First-principles data

Sn2Hg3Se2Te3 (space group C2/m)
functional: r²SCAN
cell volume per atom: 27.8 A^3/atom

MoPd8 (space group I4/mmm), (001)-plane biaxial strain: -1.5%
functional: MEAM (force field)
cell volume per atom: 14.6 A^3/atom

SrCaNI (space group P-3m1), P3m1 order with 50% unlike pairs
functional: PET-OMat-S (machine-learned potential)
cell volume per atom: 25.2 A^3/atom

Ti3Br2Cl4 (space group P3m1)
functional: HSE06+D3
cell volume per atom: 20.6 A^3/atom

V6MoFe (space group Cmmm)
functional: MACE-MPA-0 (machine-learned potential)
cell volume per atom: 13.3 A^3/atom

C18H4Cl4N4S4 (space group P-1), at 1 GPa
functional: r2SCAN+D3(BJ)
cell volume per atom: 12.7 A^3/atom
measured: C18H4Cl4N4S4 (P-1) at ambient pressure: volume = 13.47 Å³/atom (93 K, diffraction)

BiInS3 (space group R3m)
functional: r2SCAN+D3(BJ)
cell volume per atom: 24.2 A^3/atom

Gd2Zn2Cu (space group C2/m)
functional: PET-OMat-S (machine-learned potential)
cell volume per atom: 21.6 A^3/atom

ordered Sc4.5Al1.5N (space group P-3m1), (0001)-plane biaxial strain: +3%
functional: GGA-PBEsol
cell volume per atom: 19.0 A^3/atom

Ti2GaN (space group R-3m)
functional: r2SCAN+rVV10
cell volume per atom: 12.8 A^3/atom

AuZnInSe3 (space group Cm), P1 order with 57% unlike pairs
functional: GGA-PBEsol
cell volume per atom: 25.3 A^3/atom

WRu5 (space group P-62m)
functional: MACE-MPA-0 (machine-learned potential)
cell volume per atom: 14.4 A^3/atom

C6H14N4O4S2 (space group P-1), external pressure of 0.5 GPa
functional: PET-OMat-S+D3(BJ) (machine-learned potential)
cell volume per atom: 9.6 A^3/atom
measured: C6H14N4O4S2 (P-1) at ambient pressure: volume = 10.85 Å³/atom (300 K, diffraction)

Ca2ZnSb2 (space group C2/m)
functional: r2SCAN+SOC
cell volume per atom: 27.4 A^3/atom

Sc9Al3O2 (space group P-3m1), -1.2% uniaxial strain parallel to [11-20]
functional: GGA-PBEsol
cell volume per atom: 17.7 A^3/atom

Cu3ZnAl2 (space group Imma), (001)-plane biaxial strain: -2.4%
functional: r²SCAN
cell volume per atom: 12.3 A^3/atom

IrPt (space group R-3m)
functional: GGA-PBEsol
cell volume per atom: 14.5 A^3/atom

K2CaBr4 (space group I4/mmm)
functional: HSE
cell volume per atom: 38.4 A^3/atom

Co9AgCu2 (space group P-1), ordered P-1 structure with 67% unlike-atom pairs
functional: EAM (force field)
cell volume per atom: 11.8 A^3/atom

ordered Ta0.25Nb0.75AsSe (space group C2), external pressure of 10 GPa
functional: r²SCAN
cell volume per atom: 17.7 A^3/atom

SmYCo (space group Immm), (100)-plane biaxial strain: +0.5%
functional: GGA-PBEsol
remark: doubtful
cell volume per atom: 24.6 A^3/atom

CoCr2Se4 (space group C2/m), (001)-plane biaxial strain: -1.5%
functional: MACE-MPA-0 (machine-learned potential)
cell volume per atom: 18.2 A^3/atom

copper iron sulfide (CuFeS2) (space group I-4), +3% uniaxial strain parallel to [001]
functional: GGA-PBEsol
cell volume per atom: 17.0 A^3/atom
measured: unstrained CuFeS2 (I-42d): volume = 18.22 Å³/atom (diffraction)

Sc2GeO5 (space group C2/c), -1% uniaxial strain parallel to [010]
functional: r²SCAN
cell volume per atom: 12.6 A^3/atom
measured: unstrained Sc2GeO5 (C2/c): volume = 12.69 Å³/atom (diffraction)